- BiOAt [P4/nmm]: DD-r2SCANH with spin-orbit coupling calculated band gap Eg 0.94 eV
- Ca2PF [Pmmn]: DFT (r2SCAN) calculated band gap Eg 1.44 eV
- cesium zinc antimonide CsZnSb2 [P21/c]: DFT (r2SCAN) calculated band gap Eg 0.53 eV
- Hg2RhSeF5 [Cm]: hybrid DFT (HSE06) calculated band gap Eg 2.30 eV
- potassium cadmium telluride K2CdTe2 [Immm]: r2SCAN+rVV10 calculated band gap Eg 0.84 eV
- CuAt [F-43m]: hybrid DFT (HSE06) calculated band gap Eg 1.35 eV
- BiSbO2I2 [P4mm]: hybrid DFT (HSE06) calculated band gap Eg 1.93 eV
- Na2Zn(SeO3)2 [R-3]: hybrid DFT (HSE06) calculated band gap Eg 5.77 eV
- intermetallic HfTiMo [P3m1]: DFT (r2SCAN) calculated band gap Eg 0.00 eV
- PdGeS3 [Pmma]: HSE06+D3 calculated band gap Eg 1.82 eV
- CaMgSb [I4/mmm]: hybrid DFT (HSE06) calculated band gap Eg 0.00 eV
- GaTeCl [Pnnm]: hybrid DFT (HSE06) calculated band gap Eg 3.03 eV
- Zn2AsPSe6 [R3]: hybrid DFT (HSE06) calculated band gap Eg 1.95 eV
- sodium niobium selenide NaNbSe2 [P63/mmc]: hybrid DFT (HSE06) calculated band gap Eg 0.96 eV
- cubic CoO [Fm-3m]: r2SCAN+U calculated band gap Eg 2.67 eV
- hexagonal Na3Sb [P63/mmc]: hybrid DFT (HSE06) calculated band gap Eg 1.04 eV [measured: band gap = 1.1 eV (hexagonal, n-type photocathode)]
- titanite-type CaAlTaO5: hybrid DFT (HSE06) calculated band gap Eg 5.61 eV
- sodium mercury tin sulfide Na2HgSnS4 [I-42m]: hybrid DFT (HSE06) calculated band gap Eg 2.28 eV
- GeS [Cmcm]: r2SCAN+rVV10 calculated band gap Eg 0.00 eV [measured: GeS (orthorhombic): band gap = 1.6 eV (indirect)]
- titanium rhenium ruthenium antimonide TiReRuSb [P4/nmm]: r2SCAN+rVV10 calculated band gap Eg 0.00 eV
- LaCuSi [P63/mmc]: DFT (r2SCAN) calculated band gap Eg 0.00 eV
- InSbO4 [Cmmm]: hybrid DFT (HSE06) calculated band gap Eg 2.49 eV
- mercury gallium tin fluoride Hg3GaSn2F9 [P-1]: hybrid DFT (HSE06) calculated band gap Eg 2.12 eV
- calcium iron hydride Ca2FeH6 [Fm-3m]: DFT (r2SCAN) calculated band gap Eg 2.05 eV
- Sr3TeO6 [R-3]: hybrid DFT (HSE06) calculated band gap Eg 5.15 eV
- chromium boride Cr2B3 [Cmcm]: DFT (PBEsol) calculated band gap Eg 0.00 eV
- RuAsP [Pmn21]: vdW-DF3-opt2 calculated band gap Eg 0.47 eV [measured: RuAsP (phase not stated): band gap = 0.8 eV]
- YbSc2 [I4/mmm]: DFT (r2SCAN) calculated band gap Eg 0.00 eV
- B2P2O7F2 [P1]: DFT (r2SCAN) calculated band gap Eg 7.07 eV
- magnesium titanium nickel hydride Mg2TiNiH6 [P4/mmm]: r2SCAN+rVV10 calculated band gap Eg 0.00 eV
- Si2As6O7 [R-3]: hybrid DFT (HSE06) calculated band gap Eg 3.26 eV
- Ag5PS4Cl2 [Amm2]: hybrid DFT (HSE06) calculated band gap Eg 2.58 eV [measured: optical gap = 2.71 eV (at room temperature, by diffuse reflectance)]